{"formula": "HfN₂Zn", "sg": "I-42d, no. 122", "case": "(001) in-plane biaxial strain of +2.4%, no out-of-plane cell relaxation", "xc": "PBEsol", "remark": "without LO-TO splitting", "highest zone-center phonon [cm-1]": 715}
{"formula": "Be₃HgS₂Se₂", "sg": "Pmm2, no. 25", "case": "+0.8% equibiaxial strain in (001)", "xc": "PBEsol", "lowest optical phonon at the zone centre (negative if imaginary) [cm⁻¹]": 34.42, "mean electronic relative permittivity": 6.990, "long-wavelength refractive index (mean over directions)": 2.644}
{"formula": "AlNaPo₂", "sg": "I4/mcm, no. 140", "xc": "vdW-DF-C09", "volume [Å³/atom]": 30.6}
{"formula": "FH₂K₂Rb", "sg": "I4/mmm, no. 139", "case": "+0.75% equibiaxial strain in (001)", "xc": "LDA", "calculated smallest direct gap [eV]": 3.418}
{"formula": "AgH₆Rb₂Rh", "sg": "P-3m1, no. 164", "case": "-3% equibiaxial strain in (0001)", "xc": "LDA", "energy relative to the unstrained cell [meV/atom]": 4.965, "mean in-plane stress, positive in tension [GPa]": -1.818}
{"formula": "Bi₃Nb₄Rh₄Sb", "sg": "P-43m, no. 215", "xc": "PBEsol", "remark": "doubtful: two programs disagree under PBEsol", "magnetic moment [μB/atom]": 0.28}
{"formula": "NaCl-type CdS", "observed": "CdS (F-43m): highest zone-centre phonon 246 cm⁻¹ (film, 4.1 nm, 100 K, in situ resonant Raman)", "xc": "r2SCAN", "remark": "without LO-TO splitting", "highest zone-center phonon [cm-1]": 139}
{"formula": "AlFe₃", "sg": "Fm-3m, no. 225", "xc": "MACE-MPA-0 (machine-learned potential)", "remark": "without LO-TO splitting", "highest zone-center phonon [cm-1]": 330}
{"formula": "Ag₂AlCu", "sg": "P4mm, no. 99", "xc": "HSE06", "density of states within about 0.2 eV of the Fermi level [states/eV per atom]": 0.193, "mean Fermi velocity [10⁵ m/s]": 12.12}
{"formula": "BiBr₆Na₂Tl", "sg": "R3, no. 146", "xc": "vdW-DF-C09", "remark": "doubtful: it includes the strain energy of another functional's geometry", "formation energy [eV/atom]": -1.38}
{"formula": "Ba₂BrCl₃H₂", "sg": "Pm, no. 6", "xc": "r2SCAN", "remark": "doubtful", "electron effective mass [m_e]": 0.63}
{"formula": "HfZrSe2Te2", "sg": "C2/m", "case": "-2.4% biaxial strain in the (100) plane", "xc": "MS-PBEl", "calculated band gap [eV]": 0.00}
{"formula": "As₄B₄InN", "sg": "R3m, no. 160", "case": "+1.2% equibiaxial strain in (10-10)", "xc": "PBE0", "calculated band gap [eV]": 1.48}
{"formula": "KNa2LaI6", "sg": "R3", "case": "+0.5% biaxial strain in the (0001) plane", "xc": "r2SCAN", "remark": "without LO-TO splitting", "highest zone-center phonon [cm-1]": 148}
{"formula": "Cu3Au-type Ni₃Pt", "xc": "r2SCAN+rVV10", "density of states within about 0.4 eV of the Fermi level [states/eV per atom]": 1.133, "spin polarisation near the Fermi level [%]": -71.74, "largest spin moment on one atom [μB]": 0.873}
{"formula": "Mg₂Si", "sg": "P4/nmm, no. 129", "observed": "Mg2Si (Fm-3m): volume 21.34 Å³/atom (diffraction)", "xc": "vdW-DF2", "volume [Å³/atom]": 21.2}
{"formula": "HgSn2ZnS4", "sg": "C2/m", "xc": "PBEsol", "volume [Å³/atom]": 21.4}
{"formula": "Nb₃Ta₂Ti", "sg": "P4/mmm, no. 123", "case": "uniaxial strain ∥ [110]: +1.5%", "xc": "HSE06", "lowest optical phonon at the zone centre (negative if imaginary) [cm⁻¹]": 39.67}
{"formula": "Se₄Sn₂TaTe₂", "sg": "C2/m, no. 12", "case": "(001) in-plane biaxial strain of +1%, no out-of-plane cell relaxation", "xc": "r2SCAN+D3(BJ)", "density of states within about 0.2 eV of the Fermi level [states/eV per atom]": 0.317}
{"formula": "Au3VS3Se", "sg": "R3m", "xc": "HSE06", "remark": "without LO-TO splitting", "highest zone-center phonon [cm-1]": 385}
{"formula": "CdO", "sg": "Fm-3m", "case": "+2.4% biaxial strain in the (001) plane", "xc": "PBEsol+D3(BJ)", "density of states within about 0.2 eV of the Fermi level [states/eV per atom]": 0.162, "mean Fermi velocity [10⁵ m/s]": 2.447, "energy relative to the unstrained cell [meV/atom]": 9.523, "mean in-plane stress, positive in tension [GPa]": 4.786}
{"formula": "BaBrSe", "sg": "Immm, no. 71", "case": "uniaxially strained by -4.5% along [010], zero transverse strain", "xc": "PBEsol", "static dielectric constant": 7.3}
{"formula": "BrClSr", "sg": "R-3m, no. 166", "case": "-0.5% equibiaxial strain in (11-20)", "xc": "HSE06+BSE", "refractive index at 589 nm with excitons": 1.916}
{"formula": "ZnAl2SeTe3", "sg": "P1", "case": "-1.5% uniaxial strain along [001]", "xc": "LDA", "calculated band gap [eV]": 1.46}